HSE gives MnCr2TiO6 [R3] a calculated smallest direct gap of 3.27 eV. r²SCAN predicts that Ta2NbAlB8 [P6/mmm] has a cell volume per atom of 9 Å³ per atom. r²SCAN gives La1 Zn2 [P63/mmc] a cell volume per atom of 21 Å³ per atom. In the lab, La1 Zn2 (Imma) shows a volume of 23.00 Å³/atom (diffraction). r²SCAN gives Cs2Te2O5 [Pbca] a splitting of the top two valence bands of 0.00 eV.